Simulation summary

According to HISS+SOC, the (001) surface of CuSn2 in Pnma (5.9 Å film) has a calculated band gap E_g of 0.00 eV.
At the HSE06 level, a (100)-oriented YPtZnAl2 surface in I4mm, No. 107 (8.2 Å thin film) shows a calculated band gap E_g of 0.00 eV.
According to MS0, the (100) surface of LaIrPdGa2 in P4/nmm (6.4 Å film) has a calculated band gap E_g of 0.00 eV.
According to MGGAC, SrCuTaS4 in P21/m, No. 11 has a calculated band gap E_g of 2.44 eV.
At the HSE06 level, a (10-11)-oriented Pt2CuIn4 surface in R-3m, No. 166 (11.0 Å thin film) shows a calculated band gap E_g of 0.00 eV.
According to HSEsol, a (10-10)-oriented 211 MAX phase Hf2AlC surface (11.2 Å thin film) has a calculated band gap E_g of 0.00 eV.
At the HSE06 level, Ca2Sn2TeSeO12 in C2 shows a calculated band gap E_g of 4.28 eV.
According to N12-SX, a 2D form of zirconium(IV) selenide in R-3m, No. 166 (3 ML) has a calculated band gap E_g of 1.06 eV. As measured, ZrSe2 (P-3m1) has a band gap of 1.1 eV (film, doped, 1 layer, 300 K, ARPES).
At the r2SCAN level, a (110)-oriented MgRu2Al3 surface in P4/mmm, No. 123 (8.7 Å thin film) shows a calculated band gap E_g of 0.00 eV.
At the HISS level, a (001) film of YFe4Sn6 (about 9 Å thick (on the ordered crystal's own axes), with Pb for the outermost Sn) shows a calculated band gap E_g of 0.00 eV.
According to HSE06, the (010) surface of Sc2In2GaN5 in Immm (6.8 Å film) has a calculated band gap E_g of 1.58 eV.
At the HSEsol level, AgPSe in Pnma, No. 62 shows a calculated band gap E_g of 0.00 eV.
According to vdW-DF2, La3NbBi5 in P63/mcm has a calculated band gap E_g of 0.00 eV.
At the HISS level, gallium monosulfide in Pnnm, No. 58 shows a calculated band gap E_g of 3.00 eV. When GaS (β) is measured, the band gap is 2.5 eV (indirect).
According to HSE12s, Hf2ZrCoCu2Al3 in Amm2, No. 38 has a calculated band gap E_g of 0.00 eV.
At the vdW-DF-cx level, a sheet of InRhBr6 in C2 (1 layer) shows a calculated band gap E_g of 1.81 eV.
At the HSE06 level, the (10-11) surface of Ca3N2 in P-3m1 (8.9 Å film) shows a calculated band gap E_g of 1.51 eV. When bulk Ca3N2 (α, anti-bixbyite, Ia-3) is measured, the band gap is 1.55 eV.
At the HSE06 level, the (100) surface of CaNiAgGe in P4/nmm (7.9 Å film) shows a calculated band gap E_g of 0.00 eV.
At the HSE06 level, La3Zn2Ga in Cmmm, No. 65 shows a calculated band gap E_g of 0.00 eV.
At the HSE06 level, the (100) surface of IrBiSe in P21/c (12.7 Å film) shows a calculated band gap E_g of 0.38 eV.
At the HSE06 level, a (110)-oriented Hf4IrAu surface in P4/mmm, No. 123 (4.6 Å thin film) shows a calculated band gap E_g of 0.00 eV.
At the HSE03 level, a (100)-oriented TbNi2Ge2 surface in I4/mmm, No. 139 (4.0 Å thin film) shows a calculated band gap E_g of 0.00 eV.
At the LDA level, TaNi4Ga in C2/m, No. 12 shows a calculated band gap E_g of 0.00 eV.
According to r2SCAN, a (100)-oriented Na2AgCl3 surface in I4/mmm, No. 139 (7.8 Å thin film) has a calculated band gap E_g of 2.96 eV.